compound, space group, method, volume [Å³/atom], lab value
Mn8Sc3W, P1, DFT (r2SCAN), 15.8, -
Tl3ErBi2Se6, C2/m, r2SCAN+rVV10, 29.0, -
CCr2Ge2Zr2, C2/m, DFT (r2SCAN), 15.2, -
CaLaY2Te4, P2/m, r2SCAN+rVV10, 30.7, -
CuRh2Ti, P4/mmm, DFT (r2SCAN), 13.4, -
S4V2Zn, Ima2, DFT (r2SCAN), 17.9, -
C12H10N2S6, P-1, r2SCAN+rVV10, 12.7, -
Br2Pd2Se, I4_1/amd, r2SCAN+rVV10, 33.0, -
Al3AuNiRhZr3, P-6, DFT (r2SCAN), 17.2, -
CaGeS2, Pmn2_1, DFT (r2SCAN), 22.1, -
Sr2PdPt, P21/m, DFT (r2SCAN), 26.7, -
monoclinic B2Mg2O5, -, DFT (r2SCAN), 9.5, "volume 9.51 Å³/atom (293 K, diffraction)"
As2O12S3, P2_1/c, r2SCAN+rVV10, 13.6, volume 14.04 Å³/atom (diffraction)
Ge2Mn3Ni7, I4/mmm, DFT (r2SCAN), 11.8, -
Ga2MgRh3, P4/mmm, DFT (r2SCAN), 13.9, -
Co2Mg11, I-43m, DFT (r2SCAN), 19.7, -